First-principles data

[PBE] tetragonal Al2Ga2PSb3 [P-4m2, no. 115]: calculated band gap = 0.52 eV
[revPBE] K5AuP2 [P63/mmc]: calculated band gap = 0.48 eV
[PBEsol] orthorhombic Ti2CN(1 0 0) surface [Pmmn, no. 59], 4.5 Å thick layer: calculated band gap = 0.00 eV
[r2SCAN] cubic MgO [Fm-3m, no. 225]: calculated band gap = 5.31 eV [observed: band gap = 7.7 eV (direct, optical)]
[revPBE] monoclinic HfSeS [Cm, no. 8]: calculated band gap = 0.59 eV
[revPBE] SnAu, (10-10) film, ≈8 Å thick, Sn → Pd substitution at the outermost Sn sites: calculated band gap = 0.00 eV
[HSE06+D3(BJ)] hexagonal Mg2STe [P-6m2, no. 187]: calculated band gap = 1.78 eV
[PBEsol] rhombohedral PtPdF6 [R-3, no. 148]: calculated band gap = 0.00 eV
[PBEsol+D3(BJ)] rhombohedral BiSbSe2Te [R3m, no. 160], sheet, 3-layer: calculated band gap = 0.49 eV [observed: bulk BiSbSe2Te (phase not stated): band gap = 0.3 eV (single crystal, approximate, bulk gap of topological insulator)]
[r2SCAN] monoclinic SnMgO2(0 1 0) surface [P2_1/m, no. 11], 3.5 Å thick layer: calculated band gap = 2.16 eV
[PBE] In4GaPAs4 [Imm2], (010) surface, 8.4 Å film: calculated band gap = 0.81 eV
[PBE] cubic BAs [F-43m]: calculated band gap = 1.20 eV [observed: band gap = 1.82 eV (cubic (zinc blende), single crystal, 300 K, UV-visible absorption)]
[HSE06] rhombohedral NiSO [R3m, no. 160], sheet, thickness 1 layer: calculated band gap = 1.28 eV
[LDA] rhombohedral Ga2TeSe [R3m, no. 160]: calculated band gap = 0.30 eV [observed: GaTe0.5Se0.5 (alloy, monoclinic, C2/m): band gap = 1.8 eV (nanostructure, photoluminescence)]
[LDA] trigonal AlScN2(11-20) surface [P3m1, no. 156], 10.0 Å thick layer: calculated band gap = 2.33 eV
[PBEsol] trigonal GeSi2(11-20) surface [P3m1, no. 156], 5.9 Å thick hydrogen-passivated film: calculated band gap = 1.48 eV
[r2SCAN] rhombohedral Al2PAs(11-20) surface [R3m, no. 160], 4.0 Å thick layer: calculated band gap = 2.44 eV
[PBE0@PBE] SnO [Pmn21], sheet, 1 layer: calculated band gap = 4.06 eV [observed: SnO (P4/nmm): optical gap = 4.2 eV (nanostructure, 1 layer, electron energy-loss onset)]
[r2SCAN] TiRuO4 [P-421m], (100) surface, 9.3 Å film: calculated band gap = 0.00 eV
[PBE] rhombohedral In4Sc3YO12 [R3, no. 146]: calculated band gap = 2.70 eV
[r2SCAN] fcc Ti(0 0 1) surface, 4.1 Å thick layer: calculated band gap = 0.00 eV [observed: bulk Ti (P63/mmc): band gap = 0 eV (a metal, no gap)]
[PBEsol] orthorhombic SnOsS [Pmn2_1, no. 31]: calculated band gap = 0.49 eV
[PBE] rhombohedral ZrHf2La4O12 [R-3, no. 148]: calculated band gap = 4.09 eV
[HSE06] tetragonal LiNaCl2(1 1 0) surface [P4/mmm, no. 123], 13.4 Å thick layer: calculated band gap = 6.58 eV